Computed values

PBE+U predicts that In2V2O3S3 (C2, No. 5) (ferromagnetically ordered) has a largest spin moment on one atom of 1.878 μB.
DFT (PBE) gives VNi9Al2 (P4/mmm, No. 123) a largest spin moment on one atom of 0.010 μB.
DFT (r2SCAN) predicts that CdMg2CoO4 (Pm, No. 6) has a largest spin moment on one atom of 2.624 μB.
DFT (PBEsol) gives HgBa2FeO4 (P4/mmm) a largest spin moment on one atom of 2.675 μB.
HSE03 predicts that In2MnPbTe4 (I-42m) has a largest spin moment on one atom of 4.396 μB.
DFT (r2SCAN) gives NbTi3O8 (C2/m, No. 12) a largest spin moment on one atom of 0.244 μB.
DFT (r2SCAN) gives Sr3Ir2NiO9 (P63/mmc) a largest spin moment on one atom of 1.730 μB.
DFT (PBEsol) predicts that HfZrMo2O8 (P2/m, No. 10) has a largest spin moment on one atom of 1.672 μB.
PBE+U predicts that FeGe2V2O8 (P2_1/c, No. 14) has a largest spin moment on one atom of 3.730 μB.
vdW-DF-C09 predicts that NiBr2 (R-3m, No. 166) (biaxially strained by +0.8% in the (0001) plane) has a largest spin moment on one atom of 1.359 μB, an energy relative to the unstrained cell of 1.010 meV/atom and a mean in-plane stress, positive in tension of 0.848 GPa. When unstrained NiBr2 (R-3m) is measured, the ordered moment is 2 μB (for Ni).
RPBE predicts that K2MgFeF6 (C2/m) has a largest spin moment on one atom of 3.424 μB.
DFT (PBEsol) gives CoO (R3m) (-1% biaxial strain in the (0001) plane) a largest spin moment on one atom of 1.998 μB, an energy relative to the unstrained cell of 1.691 meV/atom and a mean in-plane stress, positive in tension of -2.245 GPa. As measured, unstrained CoO (NaCl type, Fm-3m) has an ordered moment of 3.8 μB (for Co, extrapolated to 0 K).
DFT (r2SCAN) gives NaErS2 (R-3m, No. 166) a largest spin moment on one atom of 2.919 μB.
r²SCAN+rVV10 predicts that TiF2 (Fm-3m) has a largest spin moment on one atom of 1.716 μB.
DFT (PBE) gives Ca4Sc2Mn2O11 (P4/mmm, No. 123) (remark: not the ground state) a largest spin moment on one atom of 2.267 μB.
DFT (PBE) predicts that CaCo4O8 (R-3m, No. 166) (+2% [0001] uniaxial strain) has a largest spin moment on one atom of 0.437 μB.
DFT (PBE) predicts that NaFe3Si2 (Imma) has a largest spin moment on one atom of 1.960 μB.
DFT (PBEsol) gives MnTe (Cmc2_1, No. 36) a largest spin moment on one atom of 4.031 μB. When MnTe (P63/mmc) is measured, the ordered moment is 4.35 μB (single crystal, for Mn, single-crystal neutron diffraction at 90 K).
DFT (r2SCAN) predicts that Cs2CoP2O7 (P-42_1m, No. 113) has a largest spin moment on one atom of 2.700 μB.
PBE+U gives GdNi4B (P6/mmm, No. 191) a largest spin moment on one atom of 6.910 μB.
PBE+U gives Sr2IrNiO6 (I4/m, No. 87) a largest spin moment on one atom of 1.810 μB.
PBE+U gives Eu2Cu9Co3As7 (P-6, No. 174) a largest spin moment on one atom of 6.720 μB.
hybrid DFT (HSE06) gives Ba3ZrOsO7 (I4mm, No. 107) a largest spin moment on one atom of 1.016 μB.
DFT (PBEsol) gives Cd2Mn3O8 (C2/m, No. 12) a largest spin moment on one atom of 2.435 μB.
r²SCAN+rVV10 predicts that GaFe3O6 (R3, No. 146) has a largest spin moment on one atom of 4.015 μB.
PBE0 gives Na2FeO3 (Cmc21) a largest spin moment on one atom of 3.282 μB.
DFT (r2SCAN) predicts that AuCdVF6 (P-31c, No. 163) has a largest spin moment on one atom of 1.910 μB.
PBE+U predicts that Rb3MnCo2F9 (P6_3/mmc, No. 194) has a largest spin moment on one atom of 4.690 μB.
hybrid DFT (HSE06) gives an isolated sheet of FeI2 a largest spin moment on one atom of 3.610 μB.
DFT-LDA gives Ni3SO6 (R3, No. 146) (remark: not the ground state) a largest spin moment on one atom of 1.545 μB.
DFT (r2SCAN) predicts that CaCr2Nb2O9 (Aea2) has a largest spin moment on one atom of 2.910 μB.
PBE+U predicts that Ba2Sr2V3O10 (Fmm2, No. 42) has a largest spin moment on one atom of 1.000 μB.